Calculated properties

compound & space group & experiment & theory & volume [Å³/atom] \\
\hline
FeGa & C2/m & FeGa (R-3m): volume 13.33 Å³/atom (diffraction) & DFT (r2SCAN) & 13.0 \\
LiYO₂ & #166 & LiYO2 (P21/c): volume 12.87 Å³/atom (diffraction) & DFT (r2SCAN) & 15.0 \\
Mg₇Be₈Al₂Si₁₅P₃₂ & #81 & - & LAK & 19.0 \\
ZnGa₈Al₃As₁₂ & #111 & - & DFT (r2SCAN) & 22.7 \\
TiAs₂O₅ & #113 & - & hybrid DFT (HSE06) & 24.7 \\
VSbO₃ & #62 & - & r2SCAN+rVV10 & 11.6 \\
MnSeO₄ & #148 & MnSeO4 (Pnma): volume 13.39 Å³/atom (diffraction) & r2SCAN+U+rVV10 & 13.2 \\
K2Pt2V2OS7 & Pmn21 & - & r2SCAN+rVV10 & 24.2 \\
Bi8As8O23 & P1 & - & r2SCAN+rVV10 & 15.2 \\
BaAgZnAlTe₄ & #82 & - & r2SCAN+rVV10 & 31.4 \\
Pt2Cu & C2/m & - & r2SCAN+rVV10 & 14.0 \\
CdAlSbS & #160 & - & HSE06+D3 & 26.2 \\
GdY7Si8O28 & P1 & - & DFT (r2SCAN) & 12.9 \\
rock-salt MgSe & #225 & - & DFT (r2SCAN) & 20.4 \\
GdIn₃₁As₃₂ & #215 & - & r2SCAN+rVV10 & 28.3 \\
Al₂AsP & #33 & - & r2SCAN+rVV10 & 21.6 \\
LaPa3N4 & Cmmm & - & DFT (r2SCAN) & 15.8 \\
K₂NiAs₂ & #63 & volume 26.32 Å³/atom (diffraction) & DFT (r2SCAN) & 25.5 \\
Li₃FeAl₂O₆ & #12 & - & r2SCAN+U & 8.4 \\
Lu₂WO₆ & #13 & volume 11.96 Å³/atom (300 K, diffraction) & DFT (r2SCAN) & 11.9 \\
Ba₅Fe₅In₂(SO₄)₁₂ & #2 & - & r2SCAN+U & 13.8 \\
Ti3VRe2O & Fd-3m & - & DFT (r2SCAN) & 13.8 \\
La₂IrO₆ & #19 & - & DFT (r2SCAN) & 14.8 \\
Sc₃Al₂N₂ & #166 & - & DFT (r2SCAN) & 15.0 \\